Computed values

Ti<sub>6</sub>IrGa (Pm-3) was studied in LDA, where its shear elastic modulus equals 31 GPa and its Young's modulus E equals 86 GPa. Y<sub>2</sub>NiAu (Amm2) was studied in r2SCAN, where its shear elastic modulus equals 27 GPa and its Young's modulus E equals 72 GPa. Within r2SCAN, copper chromium diselenide (R3m) is found to have a shear elastic modulus of 37 GPa and a Young's modulus E of 96 GPa. Within r2SCAN+D4, 1T-hafnium ditelluride (P-3m1) is found to have a shear elastic modulus of 19 GPa and a Young's modulus E of 44 GPa. Within r2SCAN+rVV10, Sc<sub>2</sub>HfSe<sub>4</sub> (Cmmm) is found to have a shear elastic modulus of 47 GPa and a Young's modulus E of 116 GPa. Within r2SCAN+U, CaCr(PO4)2 (C2/m) is found to have a shear elastic modulus of 59 GPa and a Young's modulus E of 144 GPa. cinnabar-type mercury selenide was studied in r2SCAN+rVV10, where its shear elastic modulus equals 14 GPa and its Young's modulus E equals 36 GPa. Experiment gives HgSe (F-43m) a shear modulus of 14.8 GPa (isotropic average of measured elastic constants). MgSi16O32 (P2/m) was studied in r2SCAN, where its shear elastic modulus equals 21 GPa and its Young's modulus E equals 47 GPa. Within r2SCAN, Ni6Si2B (P-62m) is found to have a shear elastic modulus of 87 GPa and a Young's modulus E of 233 GPa. Within r2SCAN+rVV10, MgNiIn<sub>4</sub> (P4/mmm) is found to have a shear elastic modulus of 27 GPa and a Young's modulus E of 70 GPa. YCo<sub>2</sub>Ga<sub>3</sub> (Cmcm) was studied in r2SCAN, where its shear elastic modulus equals 52 GPa and its Young's modulus E equals 135 GPa. Within r2SCAN+rVV10, Bi<sub>2</sub>ZnO<sub>4</sub> (C2/m) is found to have a shear elastic modulus of 33 GPa and a Young's modulus E of 85 GPa.